DFT results

RbLiCl₂ in #15 | PBE0 | computed least direct gap 6.96 eV | density 2.40 g/cm³ | energy above competing phases 12 meV/atom
FePdSbO5 in P-1 | r²SCAN+U+rVV10 | density 6.66 g/cm³ | energy above competing phases 40 meV/atom | states at Fermi level 0.06 per eV per atom
Cu₂IrO₅ in #15 | r2SCAN meta-GGA | largest atomic moment 0.80 μB | magnetisation 0.00 T | size of the spin polarisation at Fermi level 0.00 % | lead of parallel spins over the best other order -55 meV per magnetic atom
MgInMoO₄ in #74, start: HSE06 | DFT (HSE06) | band gap of the HSE06 run from which G0W0 starts 1.50 eV
Cs₂PtI₄Cl₂ in #12 | r2SCAN meta-GGA | bulk modulus 9 GPa
AuAlSi₂ in #166 | r2SCAN meta-GGA | density 6.05 g/cm³ | energy above competing phases 101 meV/atom | cohesive energy 4.19 eV/atom | states at Fermi level 0.24 per eV per atom
MnCoGe₂ in #12 | r2SCAN meta-GGA | largest atomic moment 3.12 μB | magnetisation 0.00 T | size of the spin polarisation at Fermi level 0.00 % | lead of parallel spins over the best other order -10 meV per magnetic atom
Ru₃S₅F₂ in #4 | r²SCAN+rVV10 | volume 14.6 Å³/atom
SnS₆ in #2 | r²SCAN+rVV10 | shear modulus 7 GPa | Young's modulus 18 GPa
CsAgMoS₄ in #3 | HSE06 hybrid DFT | computed band gap 1.10 eV
vanadium dioxide in #141 | LDA+U | twist of the spin spiral, by the generalised Bloch theorem 0 ° per nm
CaHf(BO₃)₂ in #148 | r2SCAN meta-GGA | volume 11.2 Å³/atom
chromium(II) chloride in #14 | r²SCAN+rVV10 | volume 21.2 Å³/atom [experiment: CrCl2 (Pnnm): volume = 23.00 Å³/atom (diffraction)]
TiRuS₃ in #163 | r²SCAN+rVV10 | volume 16.4 Å³/atom
Al₄TaV₃B₂O₁₆ in #10 | HSE06 hybrid DFT | computed band gap 2.76 eV
La₂GdO₄ in #164 | r2SCAN meta-GGA | shear modulus 37 GPa | Young's modulus 99 GPa